* ordered SnS0.5Se1.5, 2D sheet: rSCAN (remark: doubtful) electron affinity χ 5.4 eV
* nickel tantalum germanide NiTa2Ge2 (space group C2/m): AM05 (remark: doubtful: it includes the strain energy of another functional's geometry) ΔH_f -0.3 eV per atom
* Ni7Sn (space group P-6m2): PET-OMat-S (machine-learned potential) ΔH_f 0.0 eV per atom
* intermetallic Rh2Ni7 (space group Fmmm): AM05 (remark: doubtful: it includes the strain energy of another functional's geometry) ΔH_f 0.0 eV per atom
* intermetallic Au8In3Sn (space group R3m): HSE06 electronic density of states near the Fermi level (within about 0.4 eV) 0.323 states/eV per atom
* Sm3S4 (space group I-43d): HISS calculated energy gap 0.0 eV
* intermetallic HfPdRuGa (space group F-43m): RPA@PBEsol (remark: doubtful: it includes the strain energy of another functional's geometry) ΔH_f -0.7 eV per atom
* intermetallic Mn3Pt5 (space group P2/m), +1% biaxial strain in the (001) plane: HSE06 calculated energy gap 0.0 eV
* Cs2UO2Cl4 (cesium uranyl chloride) (space group C2/m), +2.25% biaxial strain in the (001) plane: r2SCAN+D4 (remark: without LO-TO splitting) highest optical phonon frequency at Γ 912 cm⁻¹ [expt.: unstrained Cs2UO2Cl4 (C2/m): highest zone-centre phonon = 922 cm⁻¹ (infrared spectroscopy)]
* titanium palladium germanide TiPdGe (space group Pnma), -1.5% biaxial strain in the (100) plane: r2SCAN maximum first-shell bond length around germanium 2.785 angstrom, lattice strain Δd/d_0 of the (100) planes 1.542 %
* intermetallic V4CrNi3 (space group P4/mmm): r2SCAN electronic density of states near the Fermi level (within about 0.2 eV) 1.363 states/eV per atom
* SrCuOF (space group P4/nmm): r2SCAN+D3(BJ) calculated minimum direct band gap 0.287 eV